crystal & symmetry & system & method & remark & result & measured \\
\hline
CSe2 & P42/mnm & at 4.5 GPa & HSE06+D3 & - & electron band mass 0.55 m₀ & - \\
La2AuHgSi2 & P-6m2 & - & HSE12s & - & calculated energy band gap 0.00 eV & - \\
PtPd2Tl & P4/mmm & - & DFT (PBEsol) & - & cell volume per atom 16.2 Å³ per atom & - \\
OsIn2 & Fddd & - & AM05 & doubtful: it includes the strain energy of another functional's geometry & E_f 0.38 eV atom⁻¹ & - \\
Au2CuSn & P4/mmm & - & DFT (r2SCAN) & - & compression modulus 120 GPa & - \\
Pt6CuSb & P4/mmm & P4/mmm order with 33% unlike pairs & rev-vdW-DF2 & doubtful: it includes the strain energy of another functional's geometry & energy relative to the Fm-3m ordering -26.20 meV per atom & - \\
HfTi2Se6 & C2/m & -2.4% biaxial strain in the (001) plane, other dimensions held & DFT (r2SCAN) & - & electronic DOS in a window of about ±0.2 eV centered on the Fermi energy 0.109 states/eV per atom; E_strain 13.48 meV per atom; direction-averaged in-plane stress σip (positive for tension) -3.664 GPa & - \\
Mg2CdZnTe4 & Cm & -1.5% uniaxial strain along [001] & GLLB-SC & - & orientationally averaged effective hole mass (harmonic average) 0.412 m₀ & - \\
ilmenite NiTiO3 & R-3 & -1% uniaxial strain along [0001] & vdW-DF2 & - & net spin moment 0.40 μB/atom & unstrained NiTiO3 (R-3): saturation moment per atom = 0.446 μB (in a saturating field, 1.5 K, pulsed-field magnetisation) \\
Ag2CuIn4 & C2/m & at 3 GPa & DFT (r2SCAN) & - & unit-cell parameter a 12.35 Å; cell parameter along the b axis 4.298 Å; c 5.693 Å; theoretical density 8.617 g/cm³; average nearest-neighbor distance 2.654 Å; minimum distance from Cu to its nearest neighbors 2.619 Å & - \\
CrSi & P21/c & -3% uniaxial strain along [100] & DFT (PBEsol) & - & cell volume per atom 11.5 Å³ per atom & unstrained CrSi (P213): volume = 12.33 Å³/atom (diffraction) \\
Pd2Zn3 & P-3m1 & - & DFT-LDA & - & electronic DOS in a window of about ±0.2 eV centered on the Fermi energy 0.370 states/eV per atom & - \\
Ta2Sn2S7Se & P3m1 & at 1 GPa & r2SCAN+D3(BJ)-ATM+SOC & - & electronic DOS in a window of about ±0.4 eV centered on the Fermi energy 0.300 states/eV per atom & - \\
Co2Pt2Cu3 & C2/m & - & EAM (force field) & - & lowest q = 0 optical phonon frequency ν_opt (minus sign if imaginary) 70.47 cm⁻¹ & - \\
Co5Pd2 & C2/m & - & BEEF-vdW & doubtful: it includes the strain energy of another functional's geometry & E_f 0.10 eV atom⁻¹ & - \\
PbZnSe2 & P4/mmm & on the lattice of PbCdSe2 & DFT (r2SCAN) & - & calculated energy band gap 0.00 eV & - \\